Within MACE-MPA-0 (machine-learned potential), CuNi2PdSc4 in R-3m is found to have a V/N of 16.9 Å³ per atom. Within DFT-HSE06, Au2Mn in I4/mmm is found to have a min. optical phonon freq. at Γ (imag. as negative) of 97.85 cm^-1. BiAgSBr2 in Cmcm was studied in DFT (LDA), where its electron effective mass m* equals 0.30 m_0. As measured, unstrained MoB (β, Cmcm) has a band gap of 0 eV (metallic, no gap). Within DFT-r2SCAN, orthorhombic molybdenum monoboride (+0.8% isotropic strain within the (001) plane) is found to have a calculated band gap E_g of 0.00 eV. Within DFT-r2SCAN, Mg2NiCu in Fm-3m is found to have a DOS within ~0.2 eV of E_F of 0.413 states/eV per atom, a mean magnitude of the group velocity on the Fermi surface of 8.023 10⁵ m/s, a direction-averaged Drude plasma frequency of 7.226 eV and a directionally averaged resistivity–mean free path product of 8.038 10⁻¹⁶ Ω m². Cu2PtZr in Cmcm was studied in HISS, where its DOS within ~0.2 eV of E_F equals 0.391 states/eV per atom. In the lab, GaNiFeMn (F-43m) at ambient pressure shows a saturation moment per atom of 0.8625 μB (5 K, SQUID magnetometry). Within DFT-r2SCAN, GaNiFeMn in F-43m (under 10 GPa) is found to have a magnetic moment of 1.02 μB per atom. C54 titanium disilicide was studied in LDA (VWN), where its DOS within ~0.2 eV of E_F equals 0.376 states/eV per atom. As measured, Pt0.5Ni0.5 (alloy, disordered fcc, Fm-3m) has a band gap of 0 eV (a metal, no gap). Within DFT-HSE06, PtNi in Pm-3m is found to have a calculated band gap E_g of 0.00 eV. Within DFT-HSE06, Ti4N in Pm-3m (fixed Zr4N cell) is found to have a magnetic moment of 0.22 μB per atom. AlW in P-1 was studied in DFT-r2SCAN, where its mass per unit volume equals 11.53 g/cc, its nearest-neighbor distance averaged over all atoms equals 2.689 Å, its unit cell dimension a equals 2.718 Å, its length of lattice vector b equals 2.720 Å, its lattice constant c equals 4.286 Å and its mean bond length between the Al site and its 12 nearest neighbours equals 2.822 Å. GaCaH5 in P21 (+1% isotropic strain within the (001) plane) was studied in DFT-HSE06, where its calculated E_g^dir equals 4.095 eV, its strain energy equals 0.520 meV/atom and its ⟨σ_∥⟩ (tension positive) equals 0.757 GPa. In experiments on MnPt (P4/mmm), the volume is 14.66 Å³/atom (diffraction). L10 platinum manganese was studied in DFT-HSE06, where its V/N equals 15.2 Å³ per atom. In experiments on unstrained C (Fd-3m), the volume is 5.67 Å³/atom (293 K, diffraction). C (carbon) in Fd-3m (uniaxially strained by +2.4% along [111]) was studied in PET-OMat-S (machine-learned potential), where its V/N equals 5.8 Å³ per atom. BeZnS2 in I-42d was studied in r2SCAN-L, where its V/N equals 16.8 Å³ per atom. Within revPBE0, YRb2SbTe4 in P2/m is found to have a calculated E_g^dir of 2.452 eV. Sc2NiZn in Fm-3m was studied in r2SCAN+rVV10, where its V/N equals 16.8 Å³ per atom. HfSc2N2 in R-3m was studied in HSE06+D3(BJ) (remark: without LO-TO splitting), where its maximum zone-center phonon frequency (no LO-TO splitting) equals 543 cm^-1. Within DFT-r2SCAN, PdV in P4/mmm is found to have a min. optical phonon freq. at Γ (imag. as negative) of 161.6 cm^-1. Within SevenNet-l3i5 (machine-learned potential), Al2Co4NbTi in Pmm2 is found to have a min. optical phonon freq. at Γ (imag. as negative) of 86.06 cm^-1. Experiment gives ZnLa (Pm-3m) a volume of 26.37 Å³/atom (diffraction). Within DFT-PBEsol, ZnLa in R-3m is found to have a V/N of 25.1 Å³ per atom. Within PET-OMat-S (machine-learned potential), RuLiF6 in R-3 is found to have a min. optical phonon freq. at Γ (imag. as negative) of 65.67 cm^-1. ZnCdS2 in P3m1 was studied in DFT-PBEsol, where its min. optical phonon freq. at Γ (imag. as negative) equals 52.05 cm^-1. ZrHf2SeTe5 in P3m1 (under 4 GPa) was studied in r2SCAN+D3(BJ) (remark: without LO-TO splitting), where its maximum zone-center phonon frequency (no LO-TO splitting) equals 245 cm^-1.